DFT-HSE06 predicts that KNb3O8 in P21/m, #11 has a volume of 16 Å³/atom. Experiment gives KNb3O8 (Cmcm) a volume of 14.91 Å³/atom (diffraction).

DFT-r2SCAN predicts that In2Si2O7 in P21/c, #14 has a volume of 12 Å³/atom. In the lab, In2Si2O7 (C2/m) shows a volume of 11.89 Å³/atom (300 K, diffraction).

DFT-r2SCAN predicts that Al2Hf5N3 in R-3m has a volume of 15 Å³/atom.

DFT-r2SCAN predicts that Ca3MgO4 in Cmmm, #65 has a volume of 13 Å³/atom.

r²SCAN+rVV10 predicts that Ga2Se in P-3m1, #164 has a volume of 20 Å³/atom.

DFT-HSE06 predicts that Li3AlH6 in R-3, #148 has a volume of 9 Å³/atom. As measured, Li3AlH6 (R-3) has a volume of 8.94 Å³/atom (diffraction).

DFT-r2SCAN gives Ca2BiScO6 in P21/c a volume of 13 Å³/atom.

DFT-r2SCAN predicts that SrZnBr4 in I41/a, #88 has a volume of 30 Å³/atom.

DFT-r2SCAN gives Zr5Zn4 in P63/mcm, #193 a volume of 19 Å³/atom.

r²SCAN+U predicts that AgNiF5 in C2/c has a volume of 13 Å³/atom.

DFT-r2SCAN gives LiGeTe2 in P-1, #2 a volume of 29 Å³/atom.

DFT-r2SCAN gives Ca4Rh3 in C2/c, #15 a volume of 24 Å³/atom.